Calculated properties

## Fe-Co-Pt-Ir compound Fe2CoPt2Ir3 [No. 25]
PBEsol results
crystal density: 17.77 g/cc
average nearest-neighbor distance: 2.612 angstrom
unit-cell parameter a: 3.718 angstrom
b-axis lattice constant: 3.801 angstrom
unit-cell edge length c: 7.521 angstrom
mean distance between the iridium site and the 12 closest atoms: 2.655 angstrom

## Ge7C [P3m1]
PET-MAD-S 1.6 (machine-learned potential) results
lowest optical phonon frequency at Γ (imaginary shown as negative): 53.63 1/cm

## Ti-Hf-Nb-Ru compound TiHfNb3Ru5 [No. 6]
PBE results
crystal density: 10.54 g/cc
average nearest-neighbor distance: 2.674 angstrom
unit-cell parameter a: 7.005 angstrom
b-axis lattice constant: 3.122 angstrom
unit-cell edge length c: 7.289 angstrom
angle between the a and c axes of the conventional cell: 92.81 deg

## Pt7Ni [P2/m], +1% biaxial strain in the (001) plane
MEAM (force field) results
atomic volume: 14.7 Å³ per atom

## MoAsI [R3m], +2% uniaxial strain along [1-100], other dimensions held
PBE+D3(BJ) results
calculated band gap: 0.00 eV

## F2LiMn2N2 [No. 8], +0.5% (001) biaxial strain
PBE+U results
remark: not the ground state
magnetization M: 1.00 μB per atom

## ZrV2N3 [C2/m]
PBE results
calculated band gap: 0.00 eV

## BBe2F2KO3 [No. 167]
SevenNet-0 (machine-learned potential) results
atomic volume: 12.3 Å³ per atom
measured: volume = 11.75 Å³/atom (291 K, diffraction)

## AsCu2Mn2Sb [No. 99]
PBEsol results
remark: not the ground state
calculated band gap: 0.00 eV

## HgSeTe2Zn2 [No. 119]
PBE results
calculated band gap: 0.26 eV

## magnesium zinc oxide Mg4Zn3O7 [No. 8], -1.5% uniaxial deformation along [001]
PBEsol results
atomic volume: 9.4 Å³ per atom

## scandium zinc aluminum oxide ScZnAlO4 [No. 160], -3% (0001) biaxial strain, out-of-plane dimension fixed
vdW-DF-cx results
remark: doubtful
directionally averaged hole effective mass (harmonic mean): 1.911 m_0